compound  symmetry  system  functional  remark  highest optical phonon frequency at Γ [cm^-1]  measured
TaPd2  Immm  -2.25% uniaxial strain along [001], other dimensions held  DFT-r2SCAN  without LO-TO splitting  222  -
AlB4N3P2  Imm2  -  GFN1-xTB (tight binding)  without LO-TO splitting  939  -
FeSi  Pm-3m  at 3 GPa  DFT-r2SCAN  without LO-TO splitting  350  FeSi (cubic, P213) at ambient pressure: highest zone-centre phonon 466 cm⁻¹ (single crystal, 20 K, infrared reflectivity with Kramers-Kronig analysis)
In2GaBi3  I-4m2  -  DFT-PBEsol  without LO-TO splitting  173  -
CdSnSSe  P-6m2  using the CdPbSSe cell parameters  DFT-r2SCAN  without LO-TO splitting  219  -
Sr2Ag2PAs  P-6m2  -  PET-MAD-S 1.6+D3(BJ) (machine-learned potential)  without LO-TO splitting  220  -
tetradymite-type Sb2SeTe2  -  -  PET-OMAD-S+D3(BJ) (machine-learned potential)  without LO-TO splitting  176  highest zone-centre phonon 168 cm⁻¹ (rhombohedral tetradymite-type, 300 K, polarised micro-Raman)
Y2In3Ga3N8  P3m1  -  Hartree-Fock  without LO-TO splitting  793  -
Ru2GeAl  P4/mmm  -  DFT-PBEsol  without LO-TO splitting  341  -
Fe2P-type Pd2Ge  -  +3% equibiaxial strain in (0001), other strain components zero  DFT-r2SCAN  without LO-TO splitting  196  -
LaRuGeN  P4/nmm  -  DFT-HSE06  without LO-TO splitting  652  -
Pb3Sn2SeTe4  R-3m  -  MACE-MPA-0 (machine-learned potential)  without LO-TO splitting  141  -